Computed values

Calculations on wurtzite GaP (space group P63mc, No. 186) with HISS yield a calculated widest gap near the Fermi level of 2.505 eV and a calculated gap between filled and empty levels of 2.505 eV. Measurements on GaP (wurtzite, P63mc) find a band gap of 2.13 eV (nanostructure, 4 K). Calculations on Al substituting for Si in Ag2SiSeTe2 (space group Cm) (1 in 6) with GGA-PBEsol yield a calculated widest gap near the Fermi level of 0.239 eV and a calculated gap between filled and empty levels of 0.000 eV. With HSE, we obtain for Au substituting for Ni in Rb2Co2NiS4 (space group Fmmm) (1 in 4) a calculated widest gap near the Fermi level of 1.074 eV, a calculated gap between filled and empty levels of 1.074 eV, a net spin moment of the cell of 9 μB and a largest spin moment on one atom of 1.101 μB. With GGA-PBEsol, we obtain for Cd-site Ga (Ga_Cd) (site 2 of 2) in Cd2MgTe3 (space group Cc, No. 9) (site fraction 1/12) a calculated widest gap near the Fermi level of 0.960 eV and a calculated gap between filled and empty levels of 0.000 eV. Calculations on Ga3B2As5 (space group Imm2) with HSE yield a calculated widest gap near the Fermi level of 1.252 eV and a calculated gap between filled and empty levels of 1.252 eV. With SCAN, we obtain for Cd-site Hg (Hg_Cd) in ZnCdRb2F6 (space group Fm-3m, No. 225) (site fraction 1/4) a calculated widest gap near the Fermi level of 3.048 eV and a calculated gap between filled and empty levels of 3.048 eV. Calculations on Mg-site Au (Au_Mg) (site 2 of 3) in Zn2HgMg3S6 (space group Cm, No. 8) (site fraction 1/9) with HSE yield a calculated widest gap near the Fermi level of 1.702 eV, a calculated gap between filled and empty levels of 0.782 eV, a net spin moment of the cell of 1 μB and a largest spin moment on one atom of 0.313 μB. With vdW-DF2, we obtain for ordered Cd0.4Zn0.6O (space group R-3m, No. 166) a calculated widest gap near the Fermi level of 0.315 eV and a calculated gap between filled and empty levels of 0.315 eV. As measured, Cd0.4Zn0.6O (alloy, wurtzite, P63mc) has an optical gap of 2.95 eV (direct, electrodeposited polycrystalline film, optical transmission). Calculations on a neutral Ca-on-Sr antisite (site 1 of 2) in Sr2CaPbS4 (space group P2/m) (32-atom cell) with GGA-PBEsol yield a calculated widest gap near the Fermi level of 2.124 eV and a calculated gap between filled and empty levels of 2.124 eV. Calculations on a neutral F vacancy (site 1 of 2) in Li2PtF6 (space group P42/mnm) (36-atom cell) with DD-PBE0 yield a calculated widest gap near the Fermi level of 5.782 eV, a calculated gap between filled and empty levels of 5.782 eV, a net spin moment of the cell of 1 μB and a largest spin moment on one atom of 0.556 μB. Calculations on a neutral Cu antisite on the Te site (Cu_Te) (3-fold site) in CuScSrTe3 (space group Cmcm, No. 63) (36-site supercell) with GGA-PBEsol yield a calculated widest gap near the Fermi level of 0.515 eV and a calculated gap between filled and empty levels of 0.000 eV. Calculations on a sheet of Zr3TiS8 with r²SCAN yield a calculated widest gap near the Fermi level of 1.054 eV and a calculated gap between filled and empty levels of 1.054 eV. Calculations on Ge-site Si (Si_Ge) (6-fold site) in titanite-type CaGe2O5 (space group C2/c, No. 15) (site fraction 1/8) with HSE yield a calculated widest gap near the Fermi level of 4.736 eV and a calculated gap between filled and empty levels of 4.736 eV. Calculations on Se-site Bi (Bi_Se) in ZnBe3Se4 (space group P-43m, No. 215) (site fraction 1/32) with HSE yield a calculated widest gap near the Fermi level of 1.482 eV, a calculated gap between filled and empty levels of 0.963 eV, a net spin moment of the cell of 1 μB and a largest spin moment on one atom of 0.186 μB. Calculations on IrNaK2H6 (space group Fm-3m, No. 225) with DFT-LDA yield a calculated widest gap near the Fermi level of 2.303 eV and a calculated gap between filled and empty levels of 2.303 eV. Calculations on Se-site Sb (Sb_Se) in plumboselite (Pb3SeO5) (space group Cmc21, No. 36) (site fraction 1/4) with HSE yield a calculated widest gap near the Fermi level of 2.413 eV, a calculated gap between filled and empty levels of 0.907 eV, a net spin moment of the cell of 1 μB and a largest spin moment on one atom of 0.214 μB. With PBEsol0, we obtain for CdO (space group Pmmn) a calculated widest gap near the Fermi level of 1.866 eV and a calculated gap between filled and empty levels of 1.866 eV. When CdO (Fm-3m) is measured, the optical gap is 2.5 eV. With GGA-PBEsol, we obtain for Na substituting for Ca in SrCaSn2O6 (space group Pmn21) (1 in 4) a calculated widest gap near the Fermi level of 2.241 eV and a calculated gap between filled and empty levels of 0.000 eV. With HSE, we obtain for a neutral Cd-on-Zn antisite (site 2 of 2) in MgCdZnSe3 (space group P3m1) (48-atom cell) a calculated widest gap near the Fermi level of 2.079 eV and a calculated gap between filled and empty levels of 2.079 eV. With HSE, we obtain for a neutral Cd vacancy defect (v_Cd) (site 2 of 3) in ZnCd6MgSe8 (space group P-42m, No. 111) (32-site supercell) a calculated widest gap near the Fermi level of 1.306 eV, a calculated gap between filled and empty levels of 0.000 eV, a net spin moment of the cell of 1.998 μB and a largest spin moment on one atom of 0.320 μB. Calculations on a neutral Cl vacancy defect (v_Cl) (site 1 of 2) in ordered CsCl0.75Br0.25 (space group I4/mmm, No. 139) (32-site supercell) with DD-RSH-CAM yield a calculated widest gap near the Fermi level of 5.089 eV, a calculated gap between filled and empty levels of 1.956 eV, a net spin moment of the cell of 1 μB and a largest spin moment on one atom of 0.013 μB. Calculations on a neutral He interstitial defect (He_i) in V2O5 (space group Cc, No. 9) (28-site supercell) with DD-RSH-CAM (remark: doubtful: the cells may differ in a second way, such as a distortion that only some of them made, so their differences needn't come from the stated change) yield a calculated widest gap near the Fermi level of 4.435 eV and a calculated gap between filled and empty levels of 4.435 eV. As measured, undoped V2O5 (orthorhombic alpha-V2O5, Pmmn) has an optical gap of 2.47 eV (powder, UV-Vis absorption). With rVV10, we obtain for Sn4ZrS7Se3 (space group P3m1, No. 156) a calculated widest gap near the Fermi level of 0.573 eV and a calculated gap between filled and empty levels of 0.573 eV. With HSE03, we obtain for Si-site Sn (Sn_Si) in chalcopyrite ZnSiP2 (25% Sn doping) a calculated widest gap near the Fermi level of 1.846 eV and a calculated gap between filled and empty levels of 1.846 eV. Experimentally, ZnSiP2 (chalcopyrite, I-42d) has a band gap of 2.1 eV (earlier experiments on single crystals).